r2SCAN+U predicts that tetragonal Ba2NpMoO6 [#87] has a largest atomic magnetic moment of 1.77 μB, a magnetic polarization J of 0.00 T and an energy of the lowest non-ferromagnetic order relative to the ferromagnetic state of -9 meV per magnetic atom. Boltzmann equation in the hybrid HSE06 gives Bi2WO6 [Pca21] a HSE06 BTE fraction of phonon thermal conductivity arising from intermode tunneling at room temperature of 26.20 %, a max/min LTC anisotropy at room temperature (DFT-HSE06 + BTE) of 2.10, a lattice contribution to the thermal conductivity at room temperature, minimized over direction (Boltzmann equation, HSE06 hybrid functional) of 1.16 W/m-K, a HSE06 mean relative line width of the phonon modes at room temperature from the Peierls-Boltzmann equation of 4.14 % and a κl,avg (HSE06, T = 300 K) of 1.93 W/m-K. r2SCAN+rVV10 gives monoclinic SmBi3S6(102) [#11] a surface energy γ of 0.52 J m⁻². HSE predicts that rhombohedral BaTiO3 has a cell volume per atom of 12.9 A^3/atom. Experiment gives BaTiO3 (R3m) a volume of 12.83 Å³/atom (diffraction). phonons at Γ and the response to a field (r2SCAN+rVV10) predicts that CdI2-type SiS2 [#164] has a zero-frequency dielectric constant ε(0) given to AMSET of 10.7 and an effective polar optical phonon energy ħω_po of 62 meV. r²SCAN predicts that tetragonal Zn5Te4Se [#82] has a r2SCAN high-frequency relative permittivity of 7.62. r²SCAN predicts that Heusler Co2NbAl(211) has a surface energy γ of 2.95 J m⁻². GGA-PBEsol gives orthorhombic CoNi2 [#71] a mean current spin polarization ⟨P⟩ (e-ph scattering only) of 88 %, a largest phonon-limited transport spin polarisation along any direction of 92 %, an unsigned mean current spin polarisation with phonon scattering alone of 88 % and a ρel-ph (T = 300 K, lowest-resistivity direction) of 1.74 uOhm cm. r2SCAN+rVV10 predicts that hexagonal TlNb6Te3S5(20-21) [#174] has a surface energy γ of 0.98 J m⁻². r2SCAN+rVV10 predicts that tetragonal Cd2AsI [#122] has a magnetic moment of 0.00 μB/atom. a calculation of effective masses (r2SCAN on HSE06+D3's structure, without spin-orbit coupling) gives AlS [R-3m] an abs(Ec↑ − Ec↓) of 0.00 eV, an interband spacing to the next-higher band at the electron band edge of 1.53 eV, a smallest separation ΔE_min to the next band for near-edge hole states of 1.79 eV, a smallest principal effective mass of holes of 0.24 m₀, a hole effective mass in the heaviest direction of 4.70 m₀ and an energy separation between the VBM and the opposite-spin valence band edge of 0.00 eV. r²SCAN gives Cr3Si-type Mo3Os(321) an electron work function of 4.30 eV. DD-r2SCANH with spin-orbit coupling predicts that tetragonal Al2GeTe [#122] has a lowest direct band-to-band transition energy minus band gap in DD-r2SCANH of 0.00 eV. Boltzmann equation in r2SCAN+rVV10, with Ra's mass set to 87.6 gives orthorhombic Ra2MnS3 [#62] (temperature: 300, mass of: Ra, mass: 87.6) (remark: without scattering by spins) a b-direction κph at room temperature from the Peierls–Boltzmann equation at the r²SCAN level, with one element assigned a different atomic mass of 3.62 W/m-K and a c-axis lattice thermal conductivity at room temperature from the Boltzmann transport equation in r2SCAN with the atomic mass of one element altered of 2.01 W/m-K. HSE predicts that tetragonal AgCuMgSiTe4 [#82] has a calculated Eg^dir of 1.51 eV and a calculated band gap including spin-orbit coupling of 1.29 eV. r2SCAN+U predicts that tetragonal CuNiMnO4 [#91] has a shear modulus of 66 GPa and a Young's modulus E of 176 GPa. r2SCAN with the coupling to phonons predicts that rhombohedral ZrVC2 [#166] has a linear specific heat coefficient γel (r2SCAN, incl. any SOC correction) of 7.77 mJ/(mol K²). Ziman's formula (on r2SCAN's electron-phonon coupling, with PBEsol's spin-orbit correction) gives tetradymite-type Hf2PTe2 [R-3m] a temperature coefficient of the phonon-limited resistivity at room temperature (r2SCAN, with any spin-orbit correction) of 0.355 % per K. r²SCAN predicts that the (01-15) surface of ilmenite NiTiO3 [R-3] has a surface energy γ of 1.22 J m⁻². r²SCAN gives orthorhombic AgZnGaSe3 [#20] a shear modulus of 22 GPa and a Young's modulus E of 59 GPa. r2SCAN+U predicts that monoclinic Mg5VO6 [#12] has a cell volume per atom of 9.5 A^3/atom. r2SCAN+rVV10 gives orthorhombic Pd3Pb2Sb [#36] a bulk modulus K of 104 GPa. r2SCAN with the gap of HSE06, with independent particles gives HgMoO4 [C2/c] a film k at 532 nm of 0.00 and an index of refraction of the film at 532 nm of 2.36. HSE06 with spin-orbit coupling where it matters, at 300 K gives Ag2BeSiS4 [I-4] a conduction-band DOS effective mass from HSE06 of 0.29 m₀.